Benchmark for Mg2EuAs2 (P-3m1)

Lattice constant c
- calculated, GGA-PBEsol: 7.098 Å
- lab: 7.321 Å (X-ray diffraction)

Lattice constant a
- calculated, GGA-PBEsol: 4.362 Å
- lab: 4.393 Å (X-ray diffraction)